SevenNet-l3i5 (machine-learned potential) run on SiO2 (C2, no. 5), neutral vacancy on the silicon sublattice (site 1 of 2), 36-atom host supercell, O-rich regime finished: E_f = 5.21 eV
HSEsol run on sulvanite-type Cu3TaSe4, neutral vacancy on the selenium sublattice, calculated in a cell of 32 atoms finished: theoretical largest energy gap near the Fermi level = 2.201 eV, theoretical occupied-unoccupied gap = 2.201 eV; vs experimental value: undoped Cu3TaSe4 (P-43m): band gap = 2.43 eV (powder, optical absorption)
GFN1-xTB (tight binding) run on SnSi4Ge4C (Cm, no. 8) finished: atomic volume = 20.7 A^3/atom
DFT-PBEsol run on Cs2LiIrC6N6 (Fm-3m), neutral N-on-C antisite, 32-atom cell, from the pure elements (remark: doubtful: the cell's symmetry or starting geometry may have kept it from a lower structure) finished: E_f = 1.60 eV
revPBE run on GeSe, 2D slab finished: ionization potential = 4.42 eV
DFT-PBEsol run on LaYO3 (P21/m, no. 11) finished: theoretical VBM–CBM gap = 3.93 eV
r2SCAN+rVV10 run on HfSnSi2O8 (I-4m2, no. 119) finished: electron effective mass = 0.43 m0
DFT (LDA) run on LaIn3 (Pm-3m, no. 221), (111) face, t_film = 10.9 Å (remark: doubtful: it includes the strain energy of another functional's geometry) finished: specific surface energy = 0.88 J/m2
DFT-PBE run on YScInN3 (I4mm, no. 107) (remark: doubtful) finished: ε(0) = 108.5
r2SCAN+D3(BJ)-ATM run on YScNb2O8 (P2, no. 3) finished: atomic volume = 11.8 A^3/atom
DFT-PBE run on BaMg2N2 (P2/m, no. 10), (110) face, t_film = 8.0 Å (remark: doubtful: the cells may differ in a second way, such as a distortion that only some of them made, so their differences needn't come from the stated change) finished: vacuum work function = 2.69 eV
PBE+D3(BJ) run on AlCl3 (C2/m), sheet, 5 layers finished: cleavage energy E_cl = 0.20 J/m2
vdW-DF-cx run on HfCoNiSi2 (I-4m2, no. 119) (remark: doubtful) finished: atomic volume = 13.3 A^3/atom
DFT-PBEsol run on AlB2-type TiB2 (P6/mmm, no. 191), (11-20) face, t_film = 6.0 Å finished: avg. NN distance r_NN = 1.914 Å, film thickness measured between the outermost atomic centers = 4.550 Å, shortest interatomic distance d_min = 1.699 Å
PBEsol+U run on WO3 (P4/nmm) finished: atomic volume = 13.9 A^3/atom; vs experimental value: volume = 13.83 Å³/atom (diffraction)
PBE+D3(BJ) run on Ga4TeSe2S (P3m1), Si substituting for Ga (site 3 of 4), 1 in 16 finished: length of lattice vector a = 3.823 Å, unit-cell edge length c = 15.94 Å, mean distance between the dopant and its 4 nearest neighbours = 2.400 Å, relative change in volume per atom = -0.751 %